- RbScC2S2O4 (space group P-1): r2SCAN meta-GGA mean nearest-neighbour distance of S 1.762 Å
- Bi2AsS (space group R-3m, No. 166): optB88-vdW (remark: without LO-TO splitting) ω_max(Γ) 165 cm⁻¹
- LiNbO3-type ZnGeO3 (space group R3c): r2SCAN meta-GGA (remark: without LO-TO splitting) ω_max(Γ) 751 cm⁻¹
- CdNbNi2 (space group P4/mmm, No. 123): vdW-DF-C09 (remark: doubtful) Fermi velocity averaged over the Fermi surface 3.747 10⁵ m/s
- Ba2OsBiO6 (space group R-3): r²SCAN+rVV10 (remark: not the ground state) ΔHf -2.11 eV per atom
- Ta3Mo2Rh (space group P4/mmm): r²SCAN+SOC average DOS within approximately ±0.4 eV of the Fermi level 0.604 states/eV per atom
- PdSe2Br2Cl4 (space group P-1, No. 2), at 2 GPa: DFT-LDA computed band gap 1.14 eV
- RbLiO (space group F-43m, No. 216): HSE06 hybrid DFT strong-absorption onset (α = 10 μm⁻¹) 4.216 eV, optical reflectance for 589 nm light 7.859 %, index of refraction at 589 nm 1.779, Im(ñ) at 589 nm 0.000, index of refraction at 193 nm 1.684, Im(ñ) at 193 nm 1.315
- Rb3Bi3Te2SSe3 (space group Cm, No. 8): DFT (PBEsol) (remark: doubtful) hole conductivity effective mass (directional harmonic mean) 0.697 m_e
- ThO2 (space group Fm-3m, No. 225), uniaxial strain ∥ [111]: -2.25%, transverse dimensions constant: HSE06 hybrid DFT computed band gap 6.17 eV [lab value: unstrained ThO2 (fluorite (cubic), Fm-3m): band gap 5.4 eV (single crystal, spectroscopic ellipsometry)]
- In4GaP4Sb (space group Imm2, No. 44): r2SCAN meta-GGA unit-cell parameter a 4.196 Å, lattice parameter b 4.198 Å, lattice constant c 29.82 Å, theoretical density 4.897 g/cc, mean nearest-neighbour distance 2.546 Å
- IrPt (space group R-3m, No. 166): TM average DOS within approximately ±0.2 eV of the Fermi level 1.306 states/eV per atom, Fermi velocity averaged over the Fermi surface 4.895 10⁵ m/s, orientationally averaged unscreened plasma frequency 8.484 eV, basal-plane Drude plasma energy ħω_p 8.249 eV, Drude plasma energy ħω_p along the c axis 8.937 eV, product of resistivity and electron mean free path, averaged over directions 4.246 10⁻¹⁶ Ω m²
- Ni2AuGa (space group Cmmm, No. 65): LAK computed band gap 0.00 eV
- MgZn2N2 (space group P-3m1, No. 164), (0001) in-plane biaxial strain of +1%: PET-OMat-S+D3(BJ) (machine-learned potential) mean atomic volume 11.0 Å3/atom
- LaMn2Si2 (space group I4/mmm, No. 139): DFT-LDA net spin moment 0.63 μB per atom [lab value: net moment 0.688 μB/atom (give or take 0.08, the ferromagnetic component of a canted order, at 3 K, by neutron diffraction, on a powder)]
- AuGeTaO5 (space group C2/c, No. 15): r2SCAN meta-GGA computed band gap 1.70 eV
- MnCdZnO3 (space group P-3m1, No. 164): vdW-DF2 (remark: not the ground state) mean atomic volume 12.4 Å3/atom
- MoZr2C3 (space group P3m1, No. 156): MS2 average DOS within approximately ±0.2 eV of the Fermi level 0.597 states/eV per atom
- Mn4Pt4BiSb3 (space group P-43m, No. 215): PET-OMat-S (machine-learned potential) ΔHf -0.32 eV per atom
- BaAgO2 (space group Cmcm, No. 63), same cell size and shape as BaRhO2: HSE06 hybrid DFT (remark: doubtful: the run may have ended in a false, metastable or unconverged electronic or spin state) computed band gap 0.00 eV
- WMoIrCu (space group Pmmm): DFT (PBEsol) computed band gap 0.00 eV
- CsRb3Br3I (space group Amm2, No. 38): DFT (PBEsol) electron band mass 0.36 m_e
- HfNbRu2N4 (space group P3m1): DFT-LDA mean atomic volume 11.8 Å3/atom
- ZnPbSn2P3Sb (space group P1, No. 1), (100) in-plane biaxial strain of +0.5%: HSE06 hybrid DFT computed direct band gap 1.127 eV